Computed values

Calculations on a neutral Sr vacancy (V_Sr) (14-fold site) in Sr5Ga5Bi [P-6m2] (33 atoms per supercell) with SG4 yield a density of states within about 0.4 eV of the Fermi energy of 0.338 states/eV per atom.
With PBEsol, we obtain for Ru9Ir5 [P3m1] a density of states within about 0.4 eV of the Fermi energy of 0.868 states/eV per atom.
Calculations on an Al-for-Pt substitution (Al_Pt) in L12 Pt3Ag (1 out of 24) with PBEsol yield a density of states within about 0.4 eV of the Fermi energy of 0.838 states/eV per atom.
Calculations on MgLa2Zn3In4 [P-4m2] with r2SCAN yield a density of states within about 0.4 eV of the Fermi energy of 0.328 states/eV per atom.
Calculations on AgAlSnSe4 [Imma] with vdW-DF-cx (remark: doubtful: it includes the strain energy of another functional's geometry) yield an E_form of -0.47 eV/atom.
Calculations on a (1 0 0)-oriented CaRhBi2 surface [P4/nmm] (6.8-Å-thick slab) with HSE06 (remark: doubtful: it includes the strain energy of another functional's geometry) yield a γ_surf of 0.67 J m⁻².
Calculations on Ni6MnFe5 [Cm] with PBEsol yield an E_form of 0.02 eV/atom.
Calculations on a (1 1 0)-oriented CuAl5 surface [Pmmm] (4.5-Å-thick slab) with HSE06 (remark: doubtful) yield an E_vac − E_F of 4.31 eV.
Calculations on a neutral Ag antisite on the Ga site (Ag_Ga) in BaMg2AgGa [I4mm] (25 atoms per supercell) with r2SCAN yield a density of states within about 0.4 eV of the Fermi energy of 0.615 states/eV per atom.
With r2SCAN, we obtain for the (110) surface of Mn2ZnGa [Fm-3m] (4.1 Å film) an E_vac − E_F of 4.24 eV.
With HSE06, we obtain for a (0 0 1)-oriented Ta2V2C3 surface [C2/m] (14.9-Å-thick slab) (remark: doubtful: it includes the strain energy of another functional's geometry) a γ_surf of 2.43 J m⁻².
Calculations on a (1 0 0) slab of shcherbinaite (V2O5) (3.5-Å-thick slab) with HSEsol yield a calculated smallest valence-to-conduction band gap at the same k-point of 4.138 eV. When bulk V2O5 (Pmmn) is measured, the smallest direct gap is 2.3 eV (powder, diffuse reflectance).
With PBEsol, we obtain for a Ge-for-Si substitution (Ge_Si) in WSi [P4/nmm] (1 out of 16) a substitutional energy of 0.77 eV.
Calculations on Br substituting for I (site 2 of 2) in InSnI3 [Cmcm] (1 in 18) with PET-OMat-S (machine-learned potential) yield a substitutional energy of -0.42 eV.
With SOGGA, we obtain for a Zn-for-Ag substitution (Zn_Ag) in LiAgGa2S4 [I-4] (1 out of 4) (remark: doubtful: it includes the strain energy of another functional's geometry) a substitutional energy of 0.57 eV.
Calculations on a Ge-for-Si substitution (Ge_Si) in Mn2Co3Si [Cmmm] (1 out of 6) with r2SCAN yield an a of 3.982 Å, a b of 12.01 Å, a lattice constant c of 5.636 Å, a ⟨d⟩ from the doped site to its 8 NNs of 2.434 Å and a per-atom volume change ΔV/V_0 of 0.705 %.
With PBEsol, we obtain for a Bi-for-Pb substitution (Bi_Pb) in SrPb2Te3 [C2/m] (1 out of 10) (remark: doubtful) a substitutional energy of 1.02 eV.
Calculations on AuSbS2 [P-1] with r2SCAN yield a harmonic average of the effective mass of holes over crystal directions of 0.500 m₀.
Calculations on a Pd-for-Pt substitution (Pd_Pt) in Fe3Pt [Pm-3n] (1 out of 8) with PBEsol yield a density of states within about 0.4 eV of the Fermi energy of 0.886 states/eV per atom, a spin polarisation in the vicinity of the Fermi level of -44.15 %, a net spin magnetic moment per cell of 67.88 μ_B and a maximum spin magnetic moment on a single atom of 2.728 μ_B.
With N12, we obtain for ZrPdGe [Cmc21] a calculated E_gap of 0.00 eV.
Calculations on TiNH [P4/nmm] with LDA yield a density of states within about 0.4 eV of the Fermi energy of 0.256 states/eV per atom.
Calculations on a (1 1 0)-oriented TiRu2Pt2Al3 surface [P4mm] (10.9-Å-thick slab) with r2SCAN+SOC yield an E_vac − E_F of 4.70 eV.
Calculations on a neutral Pd vacancy (V_Pd) in Y3Pd2Si3 [P21/m] (32 atoms per supercell) with SOGGA11 yield a density of states within about 0.4 eV of the Fermi energy of 0.418 states/eV per atom.
Calculations on SrTiF6 [R-3m] with SOGGA yield a calculated smallest valence-to-conduction band gap at the same k-point of 4.607 eV.
With r2SCAN, we obtain for ordered Cd0.2Mg0.8O [I-4] a density of 3.817 g/cm3, a nearest-neighbor distance averaged over all atoms of 1.993 Å, an a of 7.344 Å, a lattice constant c of 4.673 Å and an average distance between Mg and its 4 nearest neighbours of 1.974 Å.
Calculations on the (11-20) surface of Ti3TaAl2C2 [P3m1] (4.6 Å film) with HSE06 yield a density of states within about 0.2 eV of the Fermi energy of 0.446 states/eV per atom.
With r2SCAN, we obtain for a Ta-for-Y substitution (Ta_Y) in YIr2 [P63/mmc] (25% Ta substitution) an a of 5.273 Å, a lattice constant c of 8.664 Å, a ⟨d⟩ from the doped site to its 16 NNs of 3.124 Å and a per-atom volume change ΔV/V_0 of -2.369 %.
Calculations on Co2Ni2PdPt5Cu6 [P1] with HSE06 yield a density of states within about 0.4 eV of the Fermi energy of 0.347 states/eV per atom, a spin polarisation in the vicinity of the Fermi level of -12.00 % and a maximum spin magnetic moment on a single atom of 2.439 μ_B.
With LDA, we obtain for a Cu-for-Ni substitution (Cu_Ni) in La5Ni2Al [Fmmm] (1 out of 8) a density of states within about 0.4 eV of the Fermi energy of 1.099 states/eV per atom.
Calculations on a (0 1 0)-oriented MnB4 surface [Pnnm] (10.7-Å-thick slab) with mBEEF (remark: doubtful) yield an E_vac − E_F of 5.94 eV.
Calculations on CaMg3Nb2N6 [P1] with r2SCAN yield a B_0 of 143 GPa.
With mBEEF, we obtain for a neutral Cd vacancy (V_Cd) (site 3 of 8) in Cd8S4SeTe3 [P1] (32 atoms per supercell) (remark: doubtful: the moment doesn't fit the electron count, so bands are partly filled on this k-mesh) a net spin magnetic moment per cell of 0.667 μ_B and a maximum spin magnetic moment on a single atom of 0.187 μ_B.